Computed values

Formula  Space group  Case  Theory  Remark  Result  expt.
tetragonal Sr2Ba2P2O  I4/mmm, #139  -  PBEsol  -  lowest optical phonon at the zone centre (negative if imaginary) 49.06 cm⁻¹  -
tetragonal Ti4Fe intermetallic  I4/m, #87  under 6 GPa  PET-OMat-S (machine-learned potential)  without LO-TO splitting  highest zone-center phonon frequency 294 cm⁻¹  -
FeC2N2SeS  Cm  -  LDA  not the ground state; doubtful: it includes the strain energy of another functional's geometry  formation energy 0.28 eV per atom  -
trigonal calcium zinc oxide (CaZn7O8)  P3m1, #156  (10-10) biaxial strain, ε = +0.75%  PBEsol  doubtful  static dielectric constant 10.0  -
orthorhombic potassium gold hydride (KAuH2)  Immm, #71  -  r2SCAN  -  hole mass (harmonic mean over directions) 0.534 m_e  -
NaSnAs  P3m1  -  HSE06  -  computed smallest direct gap 1.146 eV  NaSnAs (P63mc): smallest direct gap 0.76 eV (powder, diffuse reflectance)
Ta5Ni2  I4/mmm  on the lattice of Ta5Pd2  HISS  -  density of states within about 0.2 eV of the Fermi level 0.773 states/eV per atom  -
orthorhombic Zn3CdS2Se2  Amm2, #38  -  LDA  -  bulk modulus 73 GPa  -
monoclinic scandium gallium aluminum nitride (ScGaAl2N4)  P2/m, #10  -  MACE-MPA-0+D3(BJ) (machine-learned potential)  -  bulk modulus 220 GPa  -
orthorhombic cesium gold arsenide (Cs2AuAs)  Cmcm, #63  -  AM05  -  volume 36.7 Å³ per atom  -
tetragonal TiMoWAl intermetallic  P4mm, #99  -  BEEF-vdW  -  lowest optical phonon at the zone centre (negative if imaginary) 173.8 cm⁻¹  -
WRh2Cu  I4/mmm  -  r2SCAN  -  resistivity from phonons at 300 K (in the basal plane) 11.76 μΩ cm; resistivity from phonons at 300 K (along c) 6.939 μΩ cm; electron-phonon coupling constant λ 0.243; electrons' mean free path at 300 K 11.36 nm  -
Hf3ZrO  Pm-3m  -  MACE-MPA-0 (machine-learned potential)  -  bulk modulus 124 GPa  -
BeHgZn2S4  I-42m  -  HSE06  -  computed smallest direct gap 2.811 eV  -
monoclinic PtHf2Se3STe2  Cm, #8  -  PET-OMat-S+D3(BJ) (machine-learned potential)  -  formation energy -0.86 eV per atom  -
tetragonal calcium iron platinum silicide (CaFePtSi2)  I-4m2, #119  -  HSE06  without LO-TO splitting  highest zone-center phonon frequency 417 cm⁻¹  -
trigonal ZrNbMo4 intermetallic  P-3m1, #164  -  PET-OMat-S (machine-learned potential)  -  volume 17.0 Å³ per atom  -
tetragonal VTi2CN2  I4/mmm, #139  -  PBEsol  -  formation energy -1.46 eV per atom  -
Cs2MoF5  P4/mmm  +0.75% biaxial strain in the (001) plane  HLE17  not the ground state  net magnetic moment 0.38 μB per atom  -
alpha-AgGaO2  R-3m  +4.5% shear strain between [11-20] and [0001]  HSE06  -  computed smallest direct gap 3.443 eV; energy relative to the unstrained cell 1.112 meV/atom; shear stress 0.663 GPa  unstrained AgGaO2 (β, cristobalite structure, Pna21): band gap 2.18 eV
rhombohedral calcium gold nitride (Ca2AuN)  R3m, #160  -  evGW0@r2SCAN  -  computed band gap 0.91 eV  -
trigonal WNbSi2C4  P3m1, #156  -  r2SCAN  without LO-TO splitting  highest zone-center phonon frequency 818 cm⁻¹  -
NaRhS2  R-3m  -  r2SCAN  -  computed smallest direct gap 1.314 eV  -
orthorhombic ordered Mg0.5Hg0.5Te  Pmn21, #31  -  HSE06  -  lowest optical phonon at the zone centre (negative if imaginary) 11.67 cm⁻¹  -